We ran SevenNet-0 (machine-learned potential) on ordered In0.5Al1.5O3 [C2/m, no. 12] (remark: without LO-TO splitting) and found that its ω_max(Γ) is 829 cm^-1.

When Sn2Cd3STe4 [C2/m, no. 12] is calculated with SevenNet-l3i5 (machine-learned potential) (remark: without LO-TO splitting), the ω_max(Γ) is 179 cm^-1.

When Ta2FeCo2 [Immm, no. 71] is calculated with EAM (force field) (remark: doubtful: it relaxed to a cell whose proportions differ from the given one's by over 8%; without LO-TO splitting), the ω_max(Γ) is 376 cm^-1.

When MoAl2 [P6422] is calculated with HSE06 (remark: without LO-TO splitting), the ω_max(Γ) is 369 cm^-1.

When YRh2GeP [I4mm, no. 107] is calculated with MACE-MPA-0 (machine-learned potential) (remark: without LO-TO splitting), the ω_max(Γ) is 337 cm^-1.

We ran PBEsol on Na2LaInSe4 [P2/m, no. 10] (remark: without LO-TO splitting) and found that its ω_max(Γ) is 192 cm^-1.

We ran PET-OMat-S (machine-learned potential) on Ti2CrRh [P4/mmm, no. 123] (remark: without LO-TO splitting) and found that its ω_max(Γ) is 315 cm^-1.

When Ni2AuAgPb4 [P2/m, no. 10] is calculated with PBEsol (remark: without LO-TO splitting), the ω_max(Γ) is 201 cm^-1.

When La2SnBr2 [R-3m, no. 166] is calculated with optPBE-vdW (remark: without LO-TO splitting), the ω_max(Γ) is 151 cm^-1.

When Eu3Zn6Al3SiGe2 [C2, no. 5] is calculated with PET-OMat-S (machine-learned potential) (remark: without LO-TO splitting), the ω_max(Γ) is 336 cm^-1.

We ran r2SCAN on Nb3Ru4Sn [R-3m] (remark: without LO-TO splitting) and found that its ω_max(Γ) is 212 cm^-1.

When Mg4SiGe3N8 [P-4] is calculated with PET-OMAD-S (machine-learned potential) (remark: without LO-TO splitting), the ω_max(Γ) is 836 cm^-1.

When Ba5Al6 [P-6m2] is calculated with PET-OMat-S (machine-learned potential) (remark: without LO-TO splitting), the ω_max(Γ) is 315 cm^-1.

When alpha-Li3Sb (+2.4% biaxial strain in the (0001) plane) is calculated with PBEsol (remark: without LO-TO splitting), the ω_max(Γ) is 424 cm^-1.

When Au2NiSn [P4/mmm, no. 123] is calculated with r2SCAN (remark: without LO-TO splitting), the ω_max(Γ) is 181 cm^-1.

When Y2Si2Se7 [C2/m, no. 12] is calculated with MACE-MPA-0 (machine-learned potential) (remark: without LO-TO splitting), the ω_max(Γ) is 342 cm^-1.

When SbPOCl8 [Pnma, no. 62] is calculated with rev-vdW-DF2 (remark: without LO-TO splitting), the ω_max(Γ) is 1117 cm^-1.

We ran MACE-MPA-0 (machine-learned potential) on BaBiN3 [Pm-3m, no. 221] (remark: without LO-TO splitting) and found that its ω_max(Γ) is 449 cm^-1.

When ordered MnAl0.5In0.5 [P4/mmm, no. 123] is calculated with PET-OMat-S (machine-learned potential) (remark: without LO-TO splitting), the ω_max(Γ) is 268 cm^-1.

When MoCoSi [Pnma] is calculated with PET-OMat-S (machine-learned potential) (remark: without LO-TO splitting), the ω_max(Γ) is 428 cm^-1.

When Co2Pd2GeSi [P4mm] is calculated with PBEsol (remark: without LO-TO splitting), the ω_max(Γ) is 430 cm^-1.

When GaAl2Se3 [C2/m, no. 12] is calculated with SevenNet-0+D3(BJ) (machine-learned potential) (remark: without LO-TO splitting), the ω_max(Γ) is 392 cm^-1.

When Mg3Y3AuSi2 [P-62m, no. 189] is calculated with r2SCAN (remark: without LO-TO splitting), the ω_max(Γ) is 302 cm^-1.

When AuBiO2 [P6_3/mmc, no. 194] is calculated with PBEsol (remark: without LO-TO splitting), the ω_max(Γ) is 634 cm^-1.

When C4H5N3Te [P-1, no. 2] is calculated with HSE06+D3(BJ) (remark: without LO-TO splitting), the ω_max(Γ) is 3413 cm^-1.

When Y2Mn3CoSi4 [P-4m2, no. 115] is calculated with PBEsol (remark: without LO-TO splitting), the ω_max(Γ) is 426 cm^-1.

We ran MACE-MPA-0 (machine-learned potential) on ordered PtCoGe0.5Si1.5 [Pm, no. 6] (remark: without LO-TO splitting) and found that its ω_max(Γ) is 374 cm^-1.

When GdMnTiSn2 [I-4m2] is calculated with MACE-MPA-0 (machine-learned potential) (remark: not the ground state; without LO-TO splitting), the ω_max(Γ) is 246 cm^-1.

When Al4NP2Sb [Amm2, no. 38] is calculated with PET-OMat-S (machine-learned potential) (remark: without LO-TO splitting), the ω_max(Γ) is 523 cm^-1.

We ran CHGNet 0.3.0 (machine-learned potential) on Gd2Sn2O7 [C2/m] (remark: without LO-TO splitting) and found that its ω_max(Γ) is 719 cm^-1. When Gd2Sn2O7 (Fd-3m) is measured, the highest zone-centre phonon is 741 cm⁻¹ (Raman).

We ran MACE-MPA-0 (machine-learned potential) on NbB2 [P6/mmm, no. 191] (on the lattice of CrB2) (remark: without LO-TO splitting) and found that its ω_max(Γ) is 930 cm^-1.

When Pt6Mn5Cu [C2/m] is calculated with MACE-MPA-0 (machine-learned potential) (remark: not the ground state; without LO-TO splitting), the ω_max(Γ) is 224 cm^-1.